First-principles data

Crystal & Symmetry & System & Theory & Result & experimental value \\
\hline
La3Sc2Zn3 & Immm & - & DFT (r2SCAN) & theoretical band gap 0.0 eV & - \\
Sr2CaAl2Sb4 & C2/m & - & r2SCAN+rVV10 & DOS at E$_{F}$ with SOC 0.03 per eV per atom & - \\
Zn$_{12}$Mg$_{5}$La$_{2}$ & R$\bar{3}$m & - & DFT (r2SCAN) & D(E$_{F}$) 0.29 per eV per atom & - \\
Au$_{4}$Pd$_{3}$Sc$_{2}$ & C2/m & - & DFT (r2SCAN) & volume-normalized absorption cross section of a small nanosphere in water (400–700 nm) 13 μm²/μm³; volume-normalized absorption cross section of a small nanosphere in water (700–1350 nm) 6.7 μm²/μm³ & - \\
Ga$_{3}$Co$_{2}$La$_{3}$ & C2/m & - & DFT (r2SCAN) & number of 4s electrons per gallium atom in filled states 1.2; band center ε_4s − E$_{F}$ of occupied Ga states -6.28 eV; number of 4p electrons per gallium atom in filled states 2.1; band center ε_4p − E$_{F}$ of occupied Ga states -1.92 eV & - \\
walstromite (Ca$_{2}$BaSi$_{3}$O$_{9}$) & - & - & DFT (r2SCAN) & electron effective mass at 20° from the b axis 0.44 m₀; electron effective mass at 29° from the c axis 0.47 m₀; electron eff. mass (19° off the (100) normal) 0.48 m₀ & - \\
AuAgPd$_{3}$ & C2/m & - & hybrid DFT (HSE06) & theoretical band gap 0.0 eV & - \\
SnPd$_{3}$Ti & Cmcm & - & DFT (r2SCAN) & unscreened Drude plasma energy 3.71 eV; unscreened plasma energy (minimum over polarisation directions) 1.71 eV; lowest plasmon frequency 12.36 eV; percentage of solar radiation absorbed by an opaque slab 46 %; light transmittance τ$_{v}$ of a 10 nm layer 22 %; energy width ΔE of the hyperbolic window 0.00 eV & - \\
ZrRb$_{2}$S$_{3}$ & Cmcm & - & r2SCAN+rVV10 & m$_{e}$*[001] 0.32 m₀; electron effective mass along a 2.5 m₀; m$_{e}$*[010] 5.7 m₀ & - \\
In$_{3}$ZnSc$_{2}$ & Fmmm & - & DFT (r2SCAN) & wavelength of the reflectance dip 480 nm; reflectance at the dip 49 % & - \\
AuGdSe$_{2}$ & P$\bar{4}$2$_{1}$m & - & DFT (r2SCAN) & mean Bader charge on gadolinium atoms 1.85 e; mean Bader charge on gold atoms -0.11 e; mean Bader charge on selenium atoms -0.87 e & - \\
SnSc$_{4}$O & C2/c & - & DFT (r2SCAN) & elastic modulus c$_{11}$ 142 GPa; elastic modulus c$_{12}$ 65.5 GPa; elastic modulus c$_{13}$ 25.8 GPa; elastic modulus c$_{22}$ 139 GPa; elastic modulus c$_{23}$ 81.9 GPa; elastic modulus c$_{33}$ 122 GPa & - \\
Cm$_{6}$ZrO$_{12}$ & R$\bar{3}$ & - & DFT (r2SCAN) & theoretical band-gap energy (incl. SOC) 0.00 eV & - \\
AgTl$_{2}$CsCl$_{4}$ & Cmcm & - & hybrid DFT (HSE06) & theoretical band gap 3.7 eV & - \\
palladium(II) sulfate (PdSO$_{4}$) & P4$_{2}$/m & - & r2SCAN shifted to the HSE06 gap & ordinary refractive index at 589 nm 1.87; c-axis refractive index at 589 nm 2.10 & - \\
Zn$_{2}$ULaSb$_{2}$O$_{2}$ & P4mm & recoil-free γ-ray resonance absorption by antimony-121 & DFT (r2SCAN) & mean IS (vs. InSb) 0.88 mm/s & - \\
Ag2CuSiTe4 & I-4 & - & r2SCAN+rVV10 & tellurium electric field gradient (V$_{zz}$) 38.4 ×10²¹ V/m²; asymmetry parameter η of the Te EFG tensor 0.07 & - \\
SnGa$_{7}$In$_{12}$ & R$\bar{3}$ & recoil-free γ-ray resonance absorption by tin-119 & DFT (r2SCAN) & Sn IS vs. CaSnO$_{3}$ or SnO$_{2}$ 2.54 mm/s; quadrupole splitting (QS) at the Sn site 0.28 mm/s; tin electric field gradient (V$_{zz}$) -3.33 ×10²¹ V/m²; asymmetry parameter η of the Sn EFG tensor 0.00 & - \\
BaSb$_{2}$Te$_{4}$ & Cmcm & - & r2SCAN+rVV10 & elastic shear modulus 16.4 GPa; elastic modulus (E) 43.5 GPa; negative ratio of transverse to axial strain 0.32; D$_{calc}$ 5.99 g cm⁻³; bulk modulus B 41.2 GPa; universal anisotropy index A^U 1.5 & - \\
C16H20CuN4O6 & P-1 & - & r2SCAN+rVV10 & cell volume per atom 9 A^3/atom & volume = 9.56 Å³/atom (293 K, diffraction) \\
CaAg2Ga3 & C2/m & - & DFT (r2SCAN) & energy width ΔE of the hyperbolic window 0.00 eV; average interband ε₂ between 800 and 2500 nm 57 & - \\
LiCaPaS4 & Imma & - & r2SCAN+rVV10 & effective mass of holes in the a direction 0.93 m₀; hole eff. mass (b direction) 3.5 m₀; hole effective mass along the c axis 3.8 m₀ & - \\
Cu$_{2}$MgSc$_{3}$ & P4/mmm & - & DFT (r2SCAN) & mean Bader charge on scandium atoms 1.33 e; mean Bader charge on magnesium atoms -0.14 e; mean Bader charge on copper atoms -1.92 e & - \\
Rb$_{2}$CmTe$_{3}$O$_{12}$ & C2/m & - & DFT (r2SCAN) & electron eff. mass (4° off the (100) normal) 9.0 m₀; m$_{e}$*[010] 14 m₀; electron effective mass at 4° from the c axis 16 m₀ & - \\